Q: What does PBEsol give for Ba1 O5 Ti2 (space group Pmmn)?
A: The calculated energy gap is 3.13 eV.
Experiment gives Ba1 O5 Ti2 (C2) an optical gap of 3.4 eV (roughly, at an unstated temperature, from the optical absorption edge, on a single crystal).

Task: estimate the rVV10 result for Au1 Ca1 O2 (space group C2/m).
Answer: calculated energy gap 1.05 eV

Q: What does HSE12s give for Al1 Ga2 N4 Sc1 (space group Pmm2) (+2% uniaxial strain along [100])?
A: The calculated energy gap is 3.85 eV.

Task: estimate the LDA (VWN) result for double perovskite Ba2CdTeO6.
Answer: calculated energy gap 1.08 eV
As measured, Ba2CdTeO6 (I4/m) has a band gap of 3.3 eV (powder, diffuse reflectance).

Q: What does r2SCAN give for GeSi8C (space group R3m) (+1% biaxial strain in the (10-10) plane)?
A: The calculated energy gap is 0.00 eV.

Q: What does HSE06 give for Ti4 Zn1 (space group I4/mmm) (+2.4% biaxial strain in the (100) plane, other dimensions held)?
A: The calculated energy gap is 0.00 eV.

Q: What does HSE06 give for Ge1 Sn1 (space group Cmcm) (on the lattice of AlGe)?
A: The calculated energy gap is 0.00 eV.

Q: What does MN15-L give for Cd1 Mg1 P4 Sn2 (space group I-4)?
A: The calculated energy gap is 1.81 eV.

Task: estimate the HSE06 result for Al1 Ca1 In1 Se4 (space group I-4).
Answer: calculated energy gap 3.29 eV

Q: What does PBEsol give for VGeP (space group I4mm)?
A: The calculated energy gap is 0.00 eV.

Task: estimate the HSE06 result for Li3BN2 (space group P42/mnm) (at 5 GPa).
Answer: calculated energy gap 4.81 eV

Task: estimate the r2SCAN result for As1 Ga5 P1 Sb3 (space group R3m) (+1.6% biaxial strain in the (10-10) plane).
Answer: calculated energy gap 0.00 eV

Q: What does HSE06 give for Al7P3As4 (space group R3m)?
A: The calculated energy gap is 1.94 eV.

Q: What does revM06 give for Al3 N2 P1 (space group Imm2) (+1.6% biaxial strain in the (001) plane, other dimensions held)?
A: The calculated energy gap is 2.18 eV.

Q: What does GW (G₀W₀@PBEsol) give for KTaAs2 (space group I-42d)?
A: The calculated energy gap is 1.17 eV.

Q: What does r2SCAN give for Ag3 In3 Ti2 Zn3 Zr1 (space group Cmm2)?
A: The calculated energy gap is 0.00 eV.

Task: estimate the TASK result for B3 MgO.
Answer: calculated energy gap 5.95 eV
In the lab, MgO (rock-salt, Fm-3m) shows a band gap of 8.0 eV (approximate value).

Task: estimate the PBEsol result for Al1 Hf2 Si2 (space group Immm) (+1.6% biaxial strain in the (010) plane, other dimensions held).
Answer: calculated energy gap 0.00 eV

Task: estimate the LDA result for zinc-blende CdSe (space group F-43m).
Answer: calculated energy gap 0.41 eV
Experiment gives it a band gap of 1.7 eV (zincblende, 300 K).

Q: What does HSE06 give for Ag2 S1 Te1 (space group Cmc21)?
A: The calculated energy gap is 0.00 eV.

Task: estimate the r2SCAN+D3(BJ) result for Bi4 Li6 Lu1 Y1 (space group C2/m).
Answer: calculated energy gap 0.00 eV

Task: estimate the HSE06 result for Ge4 Hf1 Ta2 V4 Zr1 (space group I4mm).
Answer: calculated energy gap 0.00 eV

Q: What does HSE06 give for Hg4Se3Te (space group R3m) (+2.4% biaxial strain in the (11-20) plane)?
A: The calculated energy gap is 0.00 eV.

Task: estimate the r2SCAN result for Cs1 I1 K2 O1 (space group P4/mmm).
Answer: calculated energy gap 0.91 eV